Calculations on ScNbGa2 [P4/mmm] with PET-OMat-S (machine-learned potential) yield a mean atomic volume of 17.6 Å3/atom.
Calculations on hexagonal cadmium(II) telluride (-2% (0001) biaxial strain) with Stillinger-Weber (force field) yield a mean atomic volume of 33.5 Å3/atom. In experiments on unstrained CdTe (F-43m), the volume is 34.01 Å³/atom (diffraction).
Calculations on aluminum orthophosphate tridymite [#186] with PBE+D4 yield a mean atomic volume of 17.9 Å3/atom. As measured, AlPO4 (P3221) has a volume of 12.88 Å³/atom (298 K, diffraction).
Calculations on hexagonal VWAs2Cl2 [#187] with PBE+D3(BJ) yield a mean atomic volume of 17.3 Å3/atom.
With DFT-r2SCAN, we obtain for KLaTi2O6 [P4/mmm] (P4/mmm order with 33% unlike pairs) a mean atomic volume of 12.0 Å3/atom.
Calculations on tetragonal CoPtFeMn [#99] with CHGNet 0.3.0 (machine-learned potential) yield a mean atomic volume of 13.1 Å3/atom.
With CHGNet 0.3.0 (machine-learned potential), we obtain for La2IrIn8 [P4/mmm] (+3.6% biaxial strain in the (001) plane) a mean atomic volume of 26.3 Å3/atom. Measurements on unstrained La2IrIn8 (P4/mmm) find a volume of 24.79 Å³/atom (293 K, diffraction).
With r2SCAN+rVV10, we obtain for cubic cesium cadmium trichloride a mean atomic volume of 28.5 Å3/atom. Experimentally, it has a volume of 28.12 Å³/atom (diffraction).